Simulation summary

ordered Sn1.5Ge1.5N4 (R3, #146) was studied in PET-MAD-S 1.6 (machine-learned potential), where its formation energy equals 0.11 eV per atom.
Cr2CoGa (Fm-3m, #225) was studied in DFT (PBE), where its formation energy equals 0.16 eV per atom.
transjordanite (dinickel phosphide) was studied in DFT (PBEsol), where its density of states within about 0.2 eV of the Fermi level equals 0.611 states/eV per atom.
Within DFT (PBE), TiTaMo6 (P4/mmm) (at 3 GPa) is found to have a density of states within about 0.2 eV of the Fermi level of 0.578 states/eV per atom.
Ta2VC3 (Immm, #71) was studied in RPBE, where its density of states within about 0.2 eV of the Fermi level equals 0.413 states/eV per atom.
wurtzite Si0.5Ge0.5 (P63mc, #186) was studied in DFT (PBE), where its elastic Debye temperature equals 447.0 K.
MgZnW2O8 (P2, #3) (+1% biaxial strain in the (001) plane) was studied in PBE0@PBE, where its calculated smallest direct gap equals 5.583 eV.
Within DFT (PBE), alpha-lead fluoride (Pnma, #62) (+1% biaxial strain in the (010) plane, other dimensions held) is found to have a calculated smallest direct gap of 4.489 eV. Measurements on unstrained PbF2 (Fm-3m) find a band gap of 5.84 eV (298 K, reflectance).
Within DFT (PBEsol), InAl5N6 (P3m1, #156) (+5.4% shear strain between [0001] and [11-20]) is found to have a mean electron effective mass of 0.35 electron masses.
Ga2NP (R3m, #160) (at 9 GPa) was studied in DFT (PBE), where its volume equals 15.0 Å³ per atom.
trigonal barium disilicide (P-3m1, #164) (-3% biaxial strain in the (0001) plane) was studied in revPBE (remark: without LO-TO splitting), where its highest zone-center phonon frequency equals 427 cm⁻¹. When BaSi2 (orthorhombic, Pnma) is measured, the highest zone-centre phonon is 486 cm⁻¹ (film, Raman microscopy).
Within DFT-LDA, SnGeS3Se (P1, #1) (+3% biaxial strain in the (001) plane, other dimensions held) (remark: doubtful) is found to have a hole mass (harmonic mean over directions) of 0.779 m_e.